First-principles data

| Crystal | Space group | System | Functional | Result | experimental value |
|---|---|---|---|---|---|
| TiW2CN2 | P-6m2, No. 187 | - | r2SCAN meta-GGA | lattice constant a 2.879 Å; cell parameter along the c axis 8.411 Å | - |
| WC-type MoC | - | molybdenum-site manganese, 25% Mn doping | GGA-PBEsol | lattice constant a 2.841 Å; cell parameter along the c axis 2.749 Å; average of the 6 shortest interatomic distances from the doping site 2.119 Å; lattice volume change on a per-atom basis -5.522 % | - |
| KNb4O5F | P4/mmm | B substituting for O (4-fold site), 10% B | r2SCAN meta-GGA | lattice constant a 4.171 Å; cell parameter along the c axis 8.481 Å; average of the 4 shortest interatomic distances from the doping site 2.122 Å; lattice volume change on a per-atom basis 1.765 % | - |
| rock salt CsF | - | - | GGA-PBEsol | lattice constant a 5.961 Å; mass density 4.763 g/cm^3; average nearest-neighbor distance ⟨dNN⟩ 2.981 Å; shortest interatomic distance 2.981 Å | a = 6.01 Å (rock-salt, 298 K), density 4.64 g/cm³ (single crystal) |
| Ag2ClBr | Imma | Pb substituting for Ag (next to 2 Br and 4 Cl), 1 in 16 | GGA-PBE | lattice constant a 8.192 Å; lattice constant b 11.58 Å; cell parameter along the c axis 8.172 Å; average of the 6 shortest interatomic distances from the doping site 2.961 Å; lattice volume change on a per-atom basis 3.165 % | - |
| CrF3 | R-3c | Zn substituting for Cr, 12.5% Zn | GGA-PBEsol | lattice constant a 4.921 Å; cell parameter along the c axis 13.24 Å; average of the 6 shortest interatomic distances from the doping site 2.002 Å; lattice volume change on a per-atom basis 0.698 % | - |
| HfSiO4 | Cmmm, No. 65 | - | GGA-PBE | lattice constant a 6.371 Å; lattice constant b 6.563 Å; cell parameter along the c axis 2.971 Å | - |
| Ti3Ni4 | R-3, No. 148 | - | GGA-PBE | lattice constant a 11.26 Å; cell parameter along the c axis 5.049 Å | a = 11.24, c = 5.077 Å (diffraction) |
| HgO | P3221 | under -0.75% of biaxial strain in the (0001) plane | PBE+D3(BJ) | lattice constant a 3.622 Å; cell parameter along the c axis 8.865 Å | unstrained HgO (trigonal, P3121): a = 3.577, c = 8.681 Å |
| Hf2W2C3 | R-3m | Cl substituting for C (next to 3 Hf and 3 W), 1 in 12 | GGA-PBE | lattice constant a 3.177 Å; cell parameter along the c axis 31.74 Å; average of the 6 shortest interatomic distances from the doping site 2.541 Å; lattice volume change on a per-atom basis 3.295 % | - |
| FeSbO4 | Cmmm | - | GGA-PBEsol | lattice constant a 6.454 Å; lattice constant b 6.683 Å; cell parameter along the c axis 3.092 Å | - |
| ordered In0.5Al0.5B2N3 | Cm, No. 8 | boron-site silicon (site 2 of 4), 1-in-12 replacement | GGA-PBEsol | lattice constant a 10.75 Å; lattice constant b 2.768 Å; cell parameter along the c axis 6.742 Å; average of the 4 shortest interatomic distances from the doping site 1.760 Å; lattice volume change on a per-atom basis 2.689 % | - |
| WMoS2Se2 | Pm | Re substituting for Mo (site 2 of 2), 25% Re | r2SCAN+D3(BJ) | lattice constant a 5.602 Å; lattice constant b 3.236 Å; cell parameter along the c axis 12.69 Å; average of the 6 shortest interatomic distances from the doping site 2.443 Å; lattice volume change on a per-atom basis -0.210 % | - |
| 3R-MoTe2 | - | - | r2SCAN+rVV10 | lattice constant a 3.546 Å; cell parameter along the c axis 21.34 Å | - |
| GaP | - | - | r2SCAN meta-GGA | lattice constant a 5.454 Å; mass density 4.122 g/cm^3; average nearest-neighbor distance ⟨dNN⟩ 2.362 Å; mean interatomic distance between gallium and its 4 nearest neighbouring atoms 2.362 Å | a = 5.45 Å (zinc blende), density 4.13 g/cm³ (theoretical density) |
| WIrO4 | Cmmm, No. 65 | tungsten-site indium, 1-in-4 replacement | GGA-PBE | lattice constant a 6.572 Å; lattice constant b 6.662 Å; cell parameter along the c axis 3.160 Å; average of the 6 shortest interatomic distances from the doping site 2.176 Å; lattice volume change on a per-atom basis 1.704 % | - |
| W | Im-3m | - | GGA-PBE | lattice constant a 3.186 Å; mass density 18.88 g/cm^3; average nearest-neighbor distance ⟨dNN⟩ 2.759 Å; shortest interatomic distance 2.759 Å | a = 3.165 Å (powder, X-ray diffraction standard value), density 19.3 g/cm³ (cubic) |
| Ta3Nb3Ga4 | Amm2 | - | GGA-PBE | lattice constant a 3.515 Å; lattice constant b 9.798 Å; cell parameter along the c axis 9.788 Å | - |
| GeSb2SeTe3 | R3m, No. 160 | - | GGA-PBE | lattice constant a 4.256 Å; cell parameter along the c axis 39.10 Å | - |
| Na3AgIn2 | Fd-3m | - | GGA-PBEsol | lattice constant a 13.54 Å | a = 13.714 Å (diffraction) |
| Hf5C2N3 | C2/m | - | GGA-PBEsol | lattice constant a 5.578 Å; lattice constant b 3.218 Å; cell parameter along the c axis 13.21 Å | - |
| α-Al2O3 | R-3c, No. 167 | - | GGA-PBE | lattice constant a 4.808 Å; cell parameter along the c axis 13.12 Å; mass density 3.868 g/cm^3; average nearest-neighbor distance ⟨dNN⟩ 1.874 Å; shortest interatomic distance 1.874 Å | a = 4.76 Å (α, powder, X-ray diffraction), density 3.97 g/cm³ (α (corundum), 298 K) |
| ordered W0.25Mo0.75C | P-6m2, No. 187 | carbon-site oxygen (next to 6 Mo), 1-in-12 replacement | GGA-PBEsol | lattice constant a 5.789 Å; cell parameter along the c axis 2.815 Å; average of the 6 shortest interatomic distances from the doping site 2.201 Å; lattice volume change on a per-atom basis -0.025 % | - |
| ZnGePAs | R3m, No. 160 | zinc-site gallium, 1-in-7 replacement | GGA-PBE | lattice constant a 4.013 Å; cell parameter along the c axis 19.28 Å; average of the 4 shortest interatomic distances from the doping site 2.436 Å; lattice volume change on a per-atom basis 0.571 % | - |
| YSc3InN5 | Cm, No. 8 | - | DFT-LDA | lattice constant a 10.58 Å; lattice constant b 3.225 Å; cell parameter along the c axis 7.890 Å | - |
| Cd5ZnS2Se4 | P3m1, No. 156 | - | r2SCAN meta-GGA | lattice constant a 4.219 Å; cell parameter along the c axis 20.78 Å | - |
| HfVSi | P4/nmm | - | r2SCAN meta-GGA | lattice constant a 3.645 Å; cell parameter along the c axis 7.144 Å | a = 3.662, c = 7.135 Å (PbFCl type) |
| pyrite-type PtSb2 | Pa-3, No. 205 | - | r2SCAN meta-GGA | lattice constant a 6.502 Å | a = 6.428 Å |
| Ge3Si | P63mc | - | GGA-PBEsol | lattice constant a 3.964 Å; cell parameter along the c axis 13.02 Å; mass density 4.611 g/cm^3; average nearest-neighbor distance ⟨dNN⟩ 2.425 Å; d_min (non-H atoms only) 2.419 Å | - |
| AgP2 | P21/c, No. 14 | - | GGA-PBE | lattice constant a 6.241 Å; lattice constant b 5.116 Å; cell parameter along the c axis 7.892 Å; mass density 4.873 g/cm^3; average nearest-neighbor distance ⟨dNN⟩ 2.311 Å; conventional unit cell angle β 113.3 deg | a = 6.217, b = 5.059, c = 7.806 Å (on the paper's own axes), density 5.01 g/cm³ |
| ordered W0.5Mo0.5Se1.5Te0.5 | P3m1, No. 156 | - | rev-vdW-DF2 | lattice constant a 3.359 Å; cell parameter along the c axis 26.64 Å | - |
| ordered Ge0.375Si0.625 | P3m1, No. 156 | germanium-site gallium (site 3 of 3), 1-in-12 replacement | GGA-PBE | lattice constant a 3.922 Å; cell parameter along the c axis 13.02 Å; average of the 4 shortest interatomic distances from the doping site 2.421 Å; lattice volume change on a per-atom basis 0.103 % | - |